WC predicts that tin triphosphide (R-3m) has a density of electronic states g(E) within roughly 0.2 eV on either side of the Fermi level of 0.233 states/eV per atom. GGA-PBEsol predicts that beta-elemental tin (pressurized to 6 GPa) has an a-axis length of 5.665 angstrom, a length of lattice vector c of 3.071 angstrom, a density of 8.000 g/cm³, a ⟨d_NN⟩ of 2.935 angstrom, a shortest bond length from Sn to its first coordination sphere of 2.935 angstrom and a longest Sn bond length in the first coordination shell of 3.071 angstrom. As measured, Sn (β (white, body-centred tetragonal), I41/amd) at ambient pressure has a density of 7.29 g/cm³. As measured, Sn (β, I41/amd) at ambient pressure has a = 5.83 Å. MACE-MPA-0 (machine-learned potential) gives TaCoCuAl intermetallic (P4mm) a softest optical mode frequency at q = 0 (negative if unstable) of 94.63 cm⁻¹. LDA predicts that half-Heusler ZrRuSb (remark: without LO-TO splitting) has a top zone-centre optical mode of 189 cm⁻¹. revPBE+D3(BJ) predicts that hcp elemental lithium (+3% axial strain in the [0001] direction) has a bulk resistivity × MFP, basal plane of 8.366 10⁻¹⁶ Ω m² and a ρ_0λ along c of 9.994 10⁻¹⁶ Ω m². RPBE predicts that barium hydride nitride (R-3m) ((0001) plane strained biaxially by +1%, remaining dimensions unchanged) has an E_strain of 1.423 meV/atom and a ⟨σ_∥⟩ (tension positive) of 0.860 GPa. WC gives lanthanum yttriate (P3m1) a CBM effective mass of 0.98 m₀. GGA-PBEsol gives rorisite (CaFCl) (remark: without LO-TO splitting) a top zone-centre optical mode of 340 cm⁻¹. PBE0 predicts that sphalerite-type cadmium(II) telluride (uniaxially strained by -3% along [111], zero transverse strain) has a calculated bandgap energy of 2.14 eV. Measurements on unstrained CdTe (F-43m) find a band gap of 1.47 eV (direct). r²SCAN predicts that O3-NaCoO2 (R-3m) has a CBM effective mass of 1.19 m₀. r²SCAN predicts that cubic boron monoarsenide (F-43m) has a calculated bandgap energy of 1.38 eV. When it is measured, the band gap is 1.8 eV (approximate value). GGA-PBE gives SnSi3 (P3m1) (+1% biaxial strain in the (0001) plane) a V/N of 24.3 Å³/atom. GGA-PBEsol gives RhNiAl2 intermetallic (P4/mmm) a V/N of 12.5 Å³/atom. r²SCAN gives palladium monoselenide (P63/mmc) a V/N of 18.4 Å³/atom. As measured, PdSe (P42/mbc) has a volume of 19.50 Å³/atom (153 K, diffraction). GGA-PBEsol gives TaZr2C2N (P3m1) a V/N of 11.9 Å³/atom. GGA-PBE predicts that ruthenium zirconium nitride (RuZr3N4) (I4/mmm) has a density of electronic states g(E) within roughly 0.2 eV on either side of the Fermi level of 0.401 states/eV per atom.